Simulation summary

Crystal; Space group; System; Functional; Remark; Result; measured
Zn4O3S; I-42m; -0.8% uniaxial strain along [110]; DFT-r2SCAN; -; "directional harmonic mean hole mass ⟨1/mh*⟩⁻¹ 0.542 m₀; strain energy 0.284 meV atom⁻¹; uniaxial tensile stress (negative in compression) -0.840 GPa"; -
Pd5PbAs; P4/mmm; -; WC; -; density of states within about 0.2 eV of the Fermi energy 0.453 states/eV per atom; -
NbRu5Al4; P4/mmm; -; DFT-PBEsol; -; ΔHf -0.59 eV per atom; -
MgHgPbSnTe4; P2/m; -; DFT-r2SCAN; -; ΔHf -0.41 eV per atom; -
KLiTlBi; R3m; -; PET-OMAD-S (machine-learned potential); -; bulk elastic modulus 18 GPa; -
hexagonal ZrO; -; -; DFT-r2SCAN; -; density of states within about 0.2 eV of the Fermi energy 0.029 states/eV per atom; -
K3RhClF5; Cm; -; DFT (LDA); doubtful: it includes the strain energy of another functional's geometry; ΔHf -2.32 eV per atom; -
HfRh2Cu; P4/mmm; -; PET-MAD-S 1.6 (machine-learned potential); -; "stiffness matrix element C44 110.9 GPa; Poisson's ratio (Hill) 0.303; isotropic aggregate VP 5.118 km s⁻¹; isotropic aggregate VS 2.721 km s⁻¹; θD from elastic constants 370.8 K"; -
Sc2Pd4ZnIn; C2/m; C2/m order; PET-OMAD-S (machine-learned potential); -; ΔHf -0.82 eV per atom; -
La4Ti3O12; R-3; -2% biaxial strain in the (11-20) plane; DFT-r2SCAN; -; computed direct band gap 3.264 eV; unstrained La4Ti3O12 (R-3): band gap = 3.95 eV (powder, diffuse reflectance onset)
RuRhPtAl; F-43m; -; PET-OMat-S (machine-learned potential); -; volume 14.5 Å3/atom; -
CoPt3; Pm-3m; -1.5% uniaxial strain along [110]; PBEsol+SOC; -; computed energy band gap 0.00 eV; -
Rb2HgSe2; C2/m; on the lattice of Cs2HgSe2; DFT-r2SCAN; -; "mean nearest-neighbour distance 2.960 Å; ⟨d⟩ from the Rb site to its 8 NNs 3.800 Å"; -
B1 ScN; -; -0.5% biaxial strain in the (001) plane; DFT (LDA); -; computed energy band gap 0.00 eV; unstrained ScN (Fm-3m): band gap = 0.9 eV
V3Fe4; I4/mmm; +2% biaxial strain in the (001) plane, other dimensions held; DFT-r2SCAN; doubtful; "density of states within about 0.2 eV of the Fermi energy 0.465 states/eV per atom; DOS spin polarization near EF -6.60 %; maximum site-projected spin moment 2.506 μB"; -
Ag2CoNiAl4; P4mm; -; DFT-PBEsol; -; "stiffness matrix element C13 121.7 GPa; stiffness matrix element C33 145.5 GPa; stiffness matrix element C44 67.24 GPa; maximum site-projected spin moment 0.487 μB; Poisson's ratio (Hill) 0.334; isotropic aggregate VP 5.508 km s⁻¹"; -
Au2CdSiSe4; Pmn21; -; DFT-r2SCAN; -; volume 25.8 Å3/atom; -
BiCl5; P63/mmc; -; HSE06+D3; -; volume 33.9 Å3/atom; -
WCo3Si4; R3; -; HISS; -; volume 11.6 Å3/atom; -
SnBi4S7; Cm; -; r²SCAN+rVV10; -; "D_calc 6.362 g cm⁻³; mean nearest-neighbour distance 2.753 Å; unit-cell edge length a 13.59 Å; length of lattice vector b 3.991 Å; unit-cell edge length c 11.69 Å; β (conventional cell) 103.9 deg"; -
V2WSi6; C222; -; DFT-PBEsol; -; ΔHf -0.54 eV per atom; -
Pb5Si10C; P3m1; on the lattice of Sn5Si10C; SCAN; -; density of states within about 0.4 eV of the Fermi energy 0.254 states/eV per atom; -
Fe4Ti3Si; Im-3m; -; MACE-MPA-0 (machine-learned potential); -; volume 12.0 Å3/atom; -
Zr2FeSi3; P63/mmc; -; HISS; -; computed energy band gap 0.00 eV; -